Calculated properties

Formula & Space group & Case & experiment & Method & Remark & Net moment [μB/atom] \\
\hline
hexagonal FeGe & P6/mmm & biaxially strained by -3% in the (10$\bar{1}$0) plane & unstrained FeGe (cubic B20, P213): saturation moment per atom = 0.5 μB & LAK & - & 1.12 \\
trigonal MgPd$_{3}$Co$_{2}$ & P$\bar{3}$m1 & - & - & r2SCAN meta-GGA & - & 0.74 \\
triclinic RuLaBa$_{2}$O$_{6}$ & P$\bar{1}$, No. 2 & - & - & B3PW91 & not the ground state & 0.30 \\
orthorhombic Ti$_{3}$NbN$_{4}$ & Pmm2 & - & - & r2SCAN meta-GGA & - & 0.32 \\
tetragonal MnAl & P4/mmm & - & - & HISS & - & 1.89 \\
tetragonal EuZn$_{3}$In & I4mm & - & - & PBEsol+SOC & - & 1.38 \\
MgSm2Y & P4mm & - & - & HSE06 hybrid DFT & - & 3.65 \\
Ti3ReAu2 & P4/mmm & - & - & r2SCAN meta-GGA & - & 0.18 \\